Simulation summary

[r2SCAN meta-GGA] Rh3Ta4 [P6/mmm, #191]: mean atomic volume = 16.2 A^3/atom
[r2SCAN meta-GGA] BaZnGa3 [I-4m2]: resistivity ρ at 300 K = 25.2 micro-ohm cm
[LAK] MgYNS [P4/mmm]: heat of formation = -1.56 eV/atom
[M06] MgSe [P42/mnm]: calculated bandgap energy = 4.39 eV; vs experiment: MgSe (zinc blende, F-43m): band gap = 4.05 eV (300 K)
[PET-MAD-S 1.6 (machine-learned potential)] N2VW [P-6, #174] (remark: without LO-TO splitting): highest phonon wavenumber at q = 0 (without LO–TO splitting) = 627 cm^-1
[r2SCAN meta-GGA] HfSe2 [Pca21, #29]: lowest optical-branch frequency at the BZ center (negative for an imaginary mode) = 60.93 cm^-1
[r2SCAN meta-GGA] LaAuO2 [R-3m], at 8 GPa: calculated minimum direct band gap = 2.836 eV
[DFT-LDA] C4Si3Ti [P3m1, #156], +0.8% axial strain in the [0001] direction: calculated minimum direct band gap = 1.257 eV
[DFT (PBEsol)] CaS2Sc [P4/mmm, #123]: C13 = 21.22 GPa, C33 = 201.6 GPa, C44 = 42.57 GPa, direction-averaged Drude plasma frequency = 4.604 eV, Drude ħω_p (ab-plane component) = 4.635 eV, ħω_p,c = 4.543 eV
[DD-RSH-CAM] BiSBr [P21/m]: calculated minimum direct band gap = 2.946 eV; vs experiment: BiSBr (Pnma): smallest direct gap = 2.03 eV (film, photothermal deflection spectroscopy)
[DFT (PBEsol)] AuO2Rh [P63/mmc, #194]: θD^el = 307.9 K
[r2SCAN meta-GGA] Ag3In2La [Cmmm, #65]: resistivity ρ at 300 K = 21.0 micro-ohm cm
[r2SCAN meta-GGA] Be4OTe3 [P-43m, #215]: heat of formation = -0.66 eV/atom
[AM05] AlCu [P4/mmm, #123]: density of electronic states g(E) within roughly 0.2 eV on either side of the Fermi level = 0.299 states/eV per atom, mean Fermi speed = 8.779 10⁵ m/s
[HSE06 hybrid DFT] MoTa3W2 [P4/mmm, #123] (remark: doubtful: it includes the strain energy of another functional's geometry): heat of formation = -0.14 eV/atom
[CHGNet 0.3.0 (machine-learned potential)] H4Lu2S2Sr [I4/mmm, #139], -0.5% axial strain in the [100] direction: lowest optical-branch frequency at the BZ center (negative for an imaginary mode) = -174.5 cm^-1
[r2SCAN meta-GGA] BaO3 [Aea2, #41], P = 5 GPa: lowest optical-branch frequency at the BZ center (negative for an imaginary mode) = -39.33 cm^-1, direction-averaged optical dielectric constant = 3.115, long-wavelength refractive index n∞ averaged over polarisation directions = 1.765
[r2SCAN meta-GGA] CdCsF6Y [P312, #149], at the lattice parameters of RbCdYF6: calculated minimum direct band gap = 5.904 eV
[r2SCAN+SOC] AgAuMg2 [Fm-3m, #225]: heat of formation = -0.44 eV/atom
[r2SCAN meta-GGA] CsInO2 [R-3m, #166]: density = 6.791 g cm⁻³, mean nearest-neighbour (NN) spacing = 2.448 Å, lattice parameter a = 3.430 Å, c = 20.14 Å, avg. NN distance at the Cs site (6 neighbors) = 3.008 Å
[HISS] Ge5SiSn2 [P3m1, #156], +1.5% axial strain in the [0001] direction: mean atomic volume = 25.2 A^3/atom
[r2SCAN-L] AlGa5Sb6 [P3m1, #156]: calculated minimum direct band gap = 0.339 eV
[mTASK] Au2BaLaSn2 [P-3m1, #164], +1% axial strain in the [0001] direction: density of electronic states g(E) within roughly 0.2 eV on either side of the Fermi level = 0.622 states/eV per atom
[r2SCAN meta-GGA] O8SnV3 [Immm, #71] (remark: doubtful: the cell and its end members may not have kept one structure): enthalpy of mixing ΔH_mix from the P42/mnm end members SnO2 and VO2 = 41.31 meV/atom